Q: What does r²SCAN give for Sc2WN4 in Fddd (remark: doubtful)?
A: The static k value is 48.

Q: What does SG4 give for alpha-quartz germanium dioxide (biaxially strained by -3% in the (0001) plane)?
A: The static k value is 6.
In experiments on unstrained GeO2 (P42/mnm), the static permittivity is 14.5 (single crystal, in the basal plane, infrared reflectance).

Task: estimate the GGA-PBEsol result for ordered CuGa0.5Al0.5S2 in I-4, tetragonal (remark: doubtful).
Answer: static k value 10

Task: estimate the GGA-PBEsol result for ordered NaAlS0.5Se1.5 in C2, monoclinic.
Answer: static k value 8

Task: estimate the GGA-PBEsol result for YBiO4 in P2/c, monoclinic (remark: doubtful).
Answer: static k value 27

Task: estimate the r²SCAN result for sodium hydrosulfide (NaHS) in I4/m, tetragonal (+2.4% (001) biaxial strain, out-of-plane dimension fixed).
Answer: static k value 9

Q: What does r²SCAN give for SiO2 in C2 (+1.5% uniaxial strain along [100], other dimensions held)?
A: The static k value is 3.
In the lab, unstrained SiO2 (amorphous) shows a static permittivity of 3.9 (298 K).

Task: estimate the r²SCAN result for Sr2LuPO6 in Fm-3m, cubic (input structure in space group C2/m).
Answer: static k value 19

Task: estimate the GGA-PBEsol result for Be2AsN3 in Cmc21, orthorhombic.
Answer: static k value 10

Q: What does r²SCAN give for SnSeS in I212121?
A: The static k value is 9.

Q: What does r²SCAN give for wolframite-type indium vanadate?
A: The static k value is 30.

Q: What does r2SCAN+D3(BJ) give for Ca2H3Cl in P-3m1, trigonal?
A: The static k value is 12.

Q: What does GGA-PBEsol give for hexagonal LiO in P63/mmc (-1% biaxial strain in the (11-20) plane)?
A: The static k value is 9.

Task: estimate the GGA-PBEsol result for Lu2InBiO6 in R3, rhombohedral.
Answer: static k value 21

Q: What does GGA-PBEsol give for YLaAl2O6 in R-3?
A: The static k value is 16.

Task: estimate the GGA-PBEsol result for ScCuSe2 in P-421m, tetragonal (remark: doubtful).
Answer: static k value 23

Task: estimate the GGA-PBEsol result for CaBiAsO6 in P312, trigonal (biaxially strained by +1% in the (11-20) plane).
Answer: static k value 13

Q: What does GGA-PBEsol give for Na3LiSr2Se4 in Cm?
A: The static k value is 10.

Task: estimate the GGA-PBEsol result for KPtO6I in P312 (+1.5% biaxial strain in the (11-20) plane, other dimensions held).
Answer: static k value 8

Q: What does r²SCAN give for ordered Cd0.25Mg0.75Te in Pmm2, orthorhombic?
A: The static k value is 8.

Task: estimate the DFT-LDA result for Na3ReO4 in I-42m.
Answer: static k value 8

Task: estimate the GGA-PBEsol result for KNa4CuO2Se in P4/mmm, tetragonal (uniaxial strain ∥ [001]: -1.5%).
Answer: static k value 8

Task: estimate the r2SCAN+D3(BJ)-ATM result for Na2SnTeO6 in R3.
Answer: static k value 7

Q: What does r²SCAN give for SnSe2O6 in P21/c, monoclinic?
A: The static k value is 9.